DFT results

Formula	Space group	Case	Method	Volume per atom [Å^3/atom]	experiment
α-quartz GeO2	P3221	-	PET-MAD-S 1.6 (machine-learned potential)	14	volume 13.54 Å³/atom (298 K, diffraction)
tetragonal Sr2AgGaO4	P4/mmm	-	AM05	15	-
TaSbO5	Amm2	-	PET-MAD-S 1.6 (machine-learned potential)	14	-
trigonal Li2MnN2	P-3m1	under uniaxial strain of +0.75% in the [1-100] direction	PET-OMat-S (machine-learned potential)	8	-
rhombohedral InGaMgO4	R3m	-	PET-OMat-S (machine-learned potential)	12	-
Sr2SiN2Cl2	C2/m	-	r²SCAN+rVV10	22	-
monoclinic Ga4Al3N4P3	Cm	-	r2SCAN	14	-
In2GaAlSb4	P-4m2	-	r2SCAN	32	-
face-centered cubic Ru	-	-	PBE	14	Ru (P63/mmc): volume 13.55 Å³/atom (diffraction)
tetragonal MgLaTiO4	I4mm	-	PBEsol	12	-
monoclinic Ba3Cd2Sb4	C2/m	under uniaxial strain of +1% in the [010] direction	PBE	36	unstrained Ba3Cd2Sb4 (C2/m): volume 34.31 Å³/atom (120 K, diffraction)
rhombohedral Ge3Ga2Te6	R3m	+2% equibiaxial strain in (0001)	vdW-DF-cx	28	-
tetragonal SrCaVO4	I4mm	under uniaxial strain of -1.6% in the [001] direction	PBEsol	12	-
monoclinic Cd5ZnS5Se	P2	-	PBEsol	24	-
3R graphite (C)	-	R-3m (form 1) before relaxation	r²SCAN+rVV10	9	volume 8.74 Å³/atom (diffraction)
orthorhombic AlW	Cmm2	-	PBE	16	-
Mo3WS8	Imm2	-2% biaxial strain in the (010) plane	rev-vdW-DF2	17	-
P	Cmce	-0.5% biaxial strain in the (010) plane	PBE+D3(BJ)	17	unstrained P (Cmce): volume 19.03 Å³/atom (293 K, diffraction)
TiYSc2O6	R32	at 15 GPa	PBE	11	-
Al4Ga3As7	R3m	R3m order with 29% unlike pairs	PET-OMat-S (machine-learned potential)	24	-
cubic ZnSe	Fm-3m	-	SevenNet-l3i5 (machine-learned potential)	19	ZnSe (F-43m): volume 22.55 Å³/atom (diffraction)
orthorhombic KLaTi2O6	Amm2	-	SevenNet-l3i5 (machine-learned potential)	12	-
MnP-type ZrTe	-	under uniaxial strain of -0.5% in the [100] direction	PET-MAD-S 1.6 (machine-learned potential)	25	unstrained ZrTe (Pnma): volume 24.20 Å³/atom (293 K, diffraction)
SnSi5C6	Pm	+1.5% biaxial strain in the (001) plane	PET-MAD-S 1.6 (machine-learned potential)	12	-